Simulation summary

Ga₅AlAs₆ (#8), (001) in-plane biaxial strain of -1% | CHGNet 0.3.0 (machine-learned potential) | V/N 23.7 Å^3/atom
sodium hexachlorostannate (Na₂SnCl₆) (#128) | DFT (PBE) | formation energy per atom -1.34 eV/atom
Ga2AlPAs2 (I-4m2), -1.2% biaxial strain in the (100) plane | PBEsol+D3(BJ) | hole effective mass (harmonic mean over directions) 0.203 mₑ | energy difference ΔE with respect to the unstrained lattice 3.182 meV/atom | average in-plane stress (tensile positive) -1.986 GPa
β-gallium oxide (#12), uniaxially strained by +4.5% along [100] | HSE06@PBE | calculated band-gap energy 3.81 eV [observed: unstrained Ga2O3 (β, C2/m): band gap = 4.6 eV]
ordered Sn₀.₂₅Si₀.₇₅O₂ (#5) | DFT-LDA (remark: without LO-TO splitting) | maximum zone-center phonon frequency (no LO-TO splitting) 1104 1/cm
cubic strontium fluoride, +1.6% biaxial strain in (110), no Poisson relaxation | MACE-MPA-0 (machine-learned potential) | energy difference ΔE with respect to the unstrained lattice 3.875 meV/atom | average in-plane stress (tensile positive) 2.196 GPa
rhombohedral Pb₃P₂O₈ | MACE-MPA-0 (machine-learned potential) | V/N 14.3 Å^3/atom [observed: Pb3P2O8 (C2/c): volume = 13.93 Å³/atom (diffraction)]
Pb₄Zn₂SeTe₅ (#6), uniaxially strained by +1% along [100] | DFT (PBE) | V/N 34.8 Å^3/atom
BeCd₃Se₂Te₂ (#156) | AM05 | formation energy per atom -0.31 eV/atom
K₄HgCS (#160), (0001) in-plane biaxial strain of -1% | DFT (PBEsol) | energy difference ΔE with respect to the unstrained lattice 1.427 meV/atom | average in-plane stress (tensile positive) -0.448 GPa
ordered PbS₀.₅Se₀.₅ (#166) | optB88-vdW | V/N 28.7 Å^3/atom
yttrium fluoride (YF₃) (#167) | RPBE (remark: doubtful) | V/N 21.4 Å^3/atom [observed: YF3 (Pnma): volume = 11.96 Å³/atom (diffraction)]
Li2NbOsO6 (R3), +1.2% biaxial strain in the (0001) plane | SevenNet-0 (machine-learned potential) | V/N 10.9 Å^3/atom
NbTi₃O₈ (#25), +2.4% biaxial strain in (010), no Poisson relaxation | r2SCAN meta-GGA | energy difference ΔE with respect to the unstrained lattice 17.14 meV/atom | average in-plane stress (tensile positive) 6.533 GPa
MnZnS₂ (#187) | DFT (PBEsol) | average DOS within approximately ±0.2 eV of the Fermi level 0.237 states/eV per atom | mean Fermi velocity ⟨vF⟩ 2.212 10⁵ m/s | DOS spin polarization near EF 0.40 % | highest spin magnetic moment among all atomic sites 4.256 μB
Pb₃STe₂ (#139), (001) in-plane biaxial strain of -0.8% | PET-OMat-S (machine-learned potential) | V/N 32.3 Å^3/atom
ordered IrGe₀.₅Si₀.₅ (#4), (001) in-plane biaxial strain of +1.5% | PET-MAD-S 1.6 (machine-learned potential) | energy difference ΔE with respect to the unstrained lattice 4.743 meV/atom | average in-plane stress (tensile positive) 3.467 GPa
high quartz (silica), (10-10) in-plane biaxial strain of -1.5% | MACE-MPA-0 (machine-learned potential) | lowest optical phonon frequency at Γ (imaginary shown as negative) -85.20 1/cm
ordered Ga₀.₃₇₅Al₀.₆₂₅As (#156), (11-20) in-plane biaxial strain of -1.2% | DFT (PBE) | effective mass of electrons 0.11 mₑ
bismuth antimonate (BiSbO₄) (#88) | PET-OMAD-S (machine-learned potential) | V/N 13.5 Å^3/atom [observed: BiSbO4 (C2/c): volume = 12.86 Å³/atom (293 K, diffraction)]
WMoS₂Se₂ (#8) | DFT-LDA | hole effective mass (harmonic mean over directions) 0.796 mₑ
Tl₂Na₃Ag₃Se₄ (#8) | MACE-MPA-0 (machine-learned potential) (remark: without LO-TO splitting) | maximum zone-center phonon frequency (no LO-TO splitting) 240 1/cm
CsAu₃Se₂ (#164), -2.25% biaxial strain in (10-10), no Poisson relaxation | HSE06@PBE | calculated band-gap energy 1.82 eV
high-temperature hexagonal cesium copper trichloride, pressure: 3 GPa | DFT (PBE) | V/N 24.5 Å^3/atom [observed: CsCuCl3 (P6122) at ambient pressure: volume = 26.94 Å³/atom (diffraction)]
ordered Si₂.₅Sn₀.₅C₂ (#160) | revTPSS | average DOS within approximately ±0.2 eV of the Fermi level 0.220 states/eV per atom
LiZnGa2 (P2/m), on the lattice of LiCdGa2 | DFT (PBEsol) | average DOS within approximately ±0.4 eV of the Fermi level 0.352 states/eV per atom
Na (P63/mmc) | DFT (PBE) | (ρλ)_ab 14.12 10⁻¹⁶ Ω m² | ρλ along the c-axis 14.09 10⁻¹⁶ Ω m²
HfTi₆N₇ (#12), uniaxially strained by -0.8% along [001] | DFT (PBE) | calculated band-gap energy 0.00 eV
SnSeTe, 2D form, under an in-plane biaxial strain of +3.6% | DFT-LDA (remark: doubtful) | energy difference ΔE with respect to the unstrained lattice 22.86 meV/atom
hcp lead | r2SCAN meta-GGA | V/N 30.9 Å^3/atom [observed: volume = 29.31 Å³/atom (diffraction)]
MgW (#65) | PET-OMAD-S (machine-learned potential) | V/N 16.6 Å^3/atom [observed: MgW (P2/c): volume = 32.58 Å³/atom (diffraction)]
KBiHf₂O₆ (#121) | LAK | formation energy per atom -2.97 eV/atom